Simulation summary

FeLiF$_{6}$ (R$\bar{3}$)
functional: HSE06
lowest optical phonon at the zone centre (negative if imaginary): 70.88 cm⁻¹

SrPbCdO2Br2 (Cm)
functional: mTASK
hole mass (harmonic mean over directions): 1.961 m_e

AlYF$_{6}$ (Fm$\bar{3}$m), +1.5% equibiaxial strain in (001)
functional: HISS
calculated smallest direct gap: 10.53 eV
energy relative to the unstrained cell: 5.757 meV/atom
mean in-plane stress, positive in tension: 3.786 GPa

kesterite ZnCu$_{2}$GeTe$_{4}$, -1.5% equibiaxial strain in (001)
functional: revM06
remark: doubtful
calculated smallest direct gap: 2.455 eV

ordered HfAs$_{0.5}$P$_{0.5}$ (R3m)
functional: LDA
density of states within about 0.2 eV of the Fermi level: 0.144 states/eV per atom

Ta$_{2}$SiB (P6$_{3}$/mmc)
functional: HSE06
density of states within about 0.2 eV of the Fermi level: 0.343 states/eV per atom

Al$_{5}$PtWTi (Pmm2)
functional: PET-OMat-S (machine-learned potential)
remark: without LO-TO splitting
highest zone-center phonon frequency: 376 cm⁻¹

TaK$_{2}$SBr$_{5}$ (I4mm)
functional: rev-vdW-DF2
remark: doubtful
mean electron effective mass: 1.04 electron masses

ordered InP$_{0.25}$As$_{0.5}$Sb$_{0.25}$ (P$\bar{4}$m2)
functional: HSE06
mean electron effective mass: 0.03 electron masses

orthorhombic silicon(IV) sulfide, +1.5% [100] uniaxial strain
functional: PBEsol+D3(BJ)
remark: doubtful: it relaxed to a cell whose proportions differ from the given one's by over 8%; without LO-TO splitting
highest zone-center phonon frequency: 615 cm⁻¹
experiment: unstrained SiS2 (bulk chain structure of edge-sharing tetrahedra, Ibam): highest zone-centre phonon = 630 cm⁻¹ (Raman)

RuMoNb$_{2}$ (Fm$\bar{3}$m)
functional: r2SCAN
electron-phonon coupling constant λ: 0.266
electrons' mean free path at 300 K: 16.67 nm

MgSnTe2 (P3m1)
functional: PBEsol
formation energy: -0.49 eV per atom

ordered TaIn$_{0.5}$Al$_{0.5}$ (I$\bar{4}$m2)
functional: WC
density of states within about 0.2 eV of the Fermi level: 0.605 states/eV per atom
mean Fermi velocity: 4.120 10⁵ m/s

niobium hemicarbide (P$\bar{3}$m1)
functional: rSCAN
density of states within about 0.2 eV of the Fermi level: 0.326 states/eV per atom
mean Fermi velocity: 3.395 10⁵ m/s

MgGa2GeN4 (I-42m)
functional: HSE06
calculated band gap: 3.44 eV

Sr2PdSn3 (Cm)
functional: PBEsol
bulk modulus: 53 GPa